DFT results

revTPSS run on xenotime terbium phosphate finished: lattice constant a = 6.953 Å, lattice constant c = 6.043 Å; vs experiment: a = 6.942, c = 6.064 Å (diffraction)